DFT results

Task: estimate the r2SCAN0 result for RuSr16Si7O32 (space group #1).
Answer: volume 13.9 A^3/atom

Task: estimate the DFT (r2SCAN) result for TcW12Al7O48 (space group #1).
Answer: volume 15.6 A^3/atom

Task: estimate the DFT (r2SCAN) result for Nb8Ca8O24N (space group #6) (without spin polarization).
Answer: theoretical density 4.92 g/cm³, cohesion energy 6.43 eV atom⁻¹ and electronic DOS g(E_F) 0.253 per eV per atom

Task: estimate the r2SCANh result for Cu8AgB8C31N32 (space group #8).
Answer: volume 15.9 A^3/atom

Task: estimate the DFT (r2SCAN) result for a (112)-oriented Sr3SiO5 surface (space group #140) (remark: on (112), O next to Sr, H to O).
Answer: r²SCAN co-adsorption energy of adjacent H2O fragments -1.24 eV

Task: estimate the hybrid DFT (HSE06) result for GdCrTeO6 (space group P-31c).
Answer: calculated band gap E_g 4.47 eV

Q: What does DFT (r2SCAN) give for Al2CaO4 (space group #11) (remark: without LO-TO splitting)?
A: The ω_max(Γ) is 756 cm⁻¹.

Q: What does band alignment in G0W0 (on r2SCAN's bands) give for a (010)-oriented Zn2HgSe3 surface (space group #9)?
A: The G0W0 ionization potential of the most stable surface is 6.64 eV and the EA (G0W0) is 5.09 eV.

Task: estimate the the study of doping limits (r2SCAN, against HSE06's band edges) result for γ-TeO2.
Answer: n-type doping limit (E_CBM − E_F) 1.20 eV

Task: estimate the DFT (r2SCAN) result for Li3Mn4Fe2O12 (space group P-1).
Answer: magnetic moment 0.14 μ_B/atom

Q: What does DFT-PBEsol give for Ti3PtBa4O12 (space group #166)?
A: The formation enthalpy is -2.82 eV atom⁻¹.

Task: estimate the hybrid DFT (HSE06) result for the V(Te)⁰ defect in GaInCu2Te4 (space group #82) (Te-rich growth conditions).
Answer: defect formation energy 2.42 eV

Task: estimate the r2SCAN+rVV10 result for BaKAsO4 (space group #62).
Answer: formation enthalpy -2.35 eV atom⁻¹

Task: estimate the a search for hops corrected in HSE06 (with a learned potential, which alone relaxed some or all structures) result for MnCa4O5 (space group #12) (ion: O, by: vacancy, directions: 3) (remark: here with no correction for the supercell's size).
Answer: HSE06 migration energy for three-dimensional vacancy-mediated O diffusion 2.12 eV

Task: estimate the the study of a defect (r2SCAN+rVV10, against HSE06's band edges, with one trapped carrier's self-interaction removed) result for Ag on In's site in zinc-blende InP (space group F-43m).
Answer: energy of formation of the defect with the Fermi energy at the gap centre, in the growth limit that favours it 1.80 eV

Q: What does DFT (r2SCAN) give for Ag2CuAsS4 (space group I-4)?
A: The theoretical density is 4.77 g/cm³, the E_hull (compound itself excluded from the hull) is 13 meV/atom and the cohesion energy is 3.23 eV atom⁻¹.

Task: estimate the DFT (r2SCAN) result for Al6Ag4Sr (space group #187).
Answer: magnetic moment 0.00 μ_B/atom

Q: What does RPBE give for TaW7 (space group R-3m) (slab: large)?
A: The RPBE E_ad(CO) is -1.678 eV.

Q: What does DFT (r2SCAN) give for a (310)-oriented Nb21S8 surface (space group #87)?
A: The work function Φ is 3.54 eV.

Task: estimate the G₀W₀@r2SCAN (with r2SCAN's spin-orbit coupling added) result for NaBa4B3N6 (space group Im-3m).
Answer: calculated G0W0+SOC direct band gap 4.39 eV and calculated offset of the smallest direct gap above the band gap in G0W0 with SOC 0.65 eV

Q: What does DFT (r2SCAN) give for TaBe8Cd15O24 (space group #1)?
A: The theoretical density is 6.56 g/cm³, the E_hull (compound itself excluded from the hull) is 138 meV/atom, the cohesion energy is 4.35 eV atom⁻¹ and the electronic DOS g(E_F) is 0.08 per eV per atom.

Q: What does r2SCAN+rVV10 give for AlHg2AgSe4 (space group #82)?
A: The formation enthalpy is -0.46 eV atom⁻¹.

Q: What does r2SCAN+U+rVV10 give for a (100)-oriented cubic perovskite TiBaO3 surface?
A: The specific surface energy is 1.36 J m⁻².

Q: What does DFT (r2SCAN) give for an isolated Ge solute atom in MoHf2C3 (space group #164)?
A: The E_sol(Ge) is 1.93 eV, the Ge solution enthalpy at saturation is 2.15 eV and the volume change per Ge solute atom is 13.8 Å^3.

Q: What does r2SCAN+rVV10 give for a (100)-oriented MgNa2Br4 surface (space group #65)?
A: The specific surface energy is 0.30 J m⁻².

Q: What does hybrid DFT (HSE06) give for MgBaF4 (space group #36)?
A: The calculated band gap E_g is 9.16 eV.
Experiment gives MgBaF4 (Cmc21) an optical gap of 9.5 eV (absorption onset from transmission and excitation spectra).

Q: What does the study of a defect (r2SCAN, against HSE06's band edges) give for the Ru(Cu) defect in NbCuO3 (space group #12)?
A: The energy of formation of the defect with the Fermi energy at the gap centre, in the growth limit that favours it is 2.48 eV.

Q: What does RPBE give for PdSe (space group #84)?
A: The RPBE adsorption energy of H is 0.02 eV.

Q: What does DFT (r2SCAN) give for Ga2Mg4Ba (space group #65)?
A: The magnetic moment is 0.00 μ_B/atom.

Task: estimate the r2SCAN+rVV10 result for gratonite (Pb9As4S15).
Answer: rigidity modulus 17 GPa and E 43 GPa

Task: estimate the the study of doping limits (r2SCAN, against HSE06's band edges) result for ScNaGe2O6 pyroxene.
Answer: n-type doping limit (E_CBM − E_F) 0.81 eV, p-type doping limit above the VBM 1.70 eV and min(n-type doping limit below CBM, p-type doping limit above VBM) 0.81 eV

Q: What does DFT (r2SCAN) give for the (103) surface of Tc2Ge (space group I4/mmm)?
A: The work function Φ is 4.79 eV.